Hg3Cd3SSe5 (space group P3m1)
functional: HSEsol
calculated band gap: 0.45 eV

CsRb3Cu2Sn2 (space group Pm), +0.5% biaxial strain in the (010) plane
functional: DFT (PBEsol)
lattice parameter along the a axis: 6.238 Å
unit-cell parameter b: 6.704 Å
lattice constant c: 8.007 Å
mass per unit volume: 4.057 g/cc
mean nearest-neighbour distance: 3.076 Å
d_min(Sn–first shell): 2.485 Å

Sn3O (space group P4/mmm)
functional: DFT (PBEsol)
average volume per atom: 22.2 A^3/atom

Pb2STe (space group R-3m), R-3m order with 25% unlike pairs
functional: DFT (r2SCAN)
average volume per atom: 30.5 A^3/atom

Mn2GeSe4 (space group I-42m), -2.4% [001] uniaxial strain
functional: hybrid DFT (HSE06)
calculated band gap: 2.06 eV

TiAlMo5 (space group Fmm2)
functional: HSE12
calculated band gap: 0.00 eV

CoPtPdSi3 (space group P4mm), P = 20 GPa
functional: DFT (r2SCAN)
DOS within ~0.2 eV of EF: 0.415 states/eV per atom

KLaSiSe2S2 (space group P2_1)
functional: DFT (r2SCAN)
me*: 1.45 m0

Cu2GeS3 (copper germanium sulfide) (space group Imm2), (001) biaxial strain, ε∥ = +1.5%, ε⊥ = 0
functional: hybrid DFT (HSE06)
remark: doubtful
calculated band gap: 0.60 eV
measured: unstrained Cu2GeS3 (Cc): band gap 1.59 eV (exciton photoluminescence)

SbCl5 (antimony pentachloride) (space group P2_1/c)
functional: rVV10
remark: without LO-TO splitting
maximum zone-center phonon frequency (no LO-TO splitting): 349 1/cm

Mg6LaSc (space group P4/mmm)
functional: DFT (r2SCAN)
DOS within ~0.2 eV of EF: 0.509 states/eV per atom

NaCl-type zinc telluride
functional: DFT-LDA
average volume per atom: 21.8 A^3/atom
measured: ZnTe (F-43m): volume 28.08 Å³/atom (diffraction)

InAsF6 (space group R-3)
functional: DFT (r2SCAN)
calculated band gap: 3.73 eV

LaGaTeSe (space group Pm)
functional: PET-MAD-S 1.6 (machine-learned potential)
remark: without LO-TO splitting
maximum zone-center phonon frequency (no LO-TO splitting): 200 1/cm

CaBeAsH (space group P3m1)
functional: r2SCAN+SOC
me*: 0.53 m0

SrZrWO6 (space group P312)
functional: PET-OMat-S (machine-learned potential)
B0: 90 GPa

Hf3Zr3PtSb2 (space group P-62m)
functional: DFT (PBEsol)
heat of formation: -0.76 eV per atom

Bi3SbO2S4 (space group Cm), P = 1.5 GPa
functional: DFT (PBEsol)
directionally averaged hole effective mass (harmonic mean): 1.637 m0

PSF3 (thiophosphoryl trifluoride) (space group Pmn2_1), P = 8 GPa
functional: HSE06+D3
calculated band gap: 6.19 eV

Ga5As2Sb3 (space group R3m), +1.5% biaxial strain in the (0001) plane
functional: vdW-DF
DOS within ~0.2 eV of EF: 0.064 states/eV per atom
elastic strain energy: 3.922 meV per atom
average in-plane normal stress (+ tensile, − compressive): 1.338 GPa

ZrTi2V6 (space group C2/m)
functional: AM05
DOS within ~0.2 eV of EF: 1.587 states/eV per atom

BeCdPb2As4 (space group I-4), -3.6% axial strain along [110] at fixed cross-section
functional: PET-OMAD-S (machine-learned potential)
elastic strain energy: 8.990 meV per atom
applied uniaxial stress (σ > 0 for tension): -3.125 GPa

CClN (space group I4mm), P = 4.5 GPa
functional: DFT-LDA
directionally averaged hole effective mass (harmonic mean): 1.173 m0

ScGaSi2 (space group P-3m1)
functional: N12
average volume per atom: 16.6 A^3/atom

VMoS4 (space group C2/m)
functional: HSE06+D3(BJ)
DOS within ~0.4 eV of EF: 0.341 states/eV per atom

YGa2AlN4 (space group I-4)
functional: SevenNet-l3i5 (machine-learned potential)
lowest optical phonon frequency at Γ (imaginary shown as negative): 167.8 1/cm

H4MnO2F2 (space group C2/m)
functional: MS-PBEl
magnetization M: 0.56 μ_B/atom

FePt5 (space group Cmmm), ↑↓↑↓ spin stacking of (001) planes
functional: N12
calculated band gap: 0.00 eV

Na2MnSnS4 (space group I-4)
functional: DFT (PBEsol)
heat of formation: -0.75 eV per atom

W3MoO12 (space group I4mm), -1.2% [100] uniaxial strain
functional: hybrid DFT (HSE06)
calculated minimum direct band gap: 1.479 eV
median ħω of optical transitions: 6.633 eV
elastic strain energy: 3.363 meV per atom
applied uniaxial stress (σ > 0 for tension): -6.208 GPa

CsMnO2 (space group Fd-3m)
functional: r2SCAN+rVV10
average volume per atom: 19.4 A^3/atom

Ti3IrCo2 (space group P-3m1)
functional: OFR2
DOS within ~0.4 eV of EF: 0.678 states/eV per atom
spin polarization P close to the Fermi level: 48.28 %
maximum site-projected spin moment: 1.325 Bohr magnetons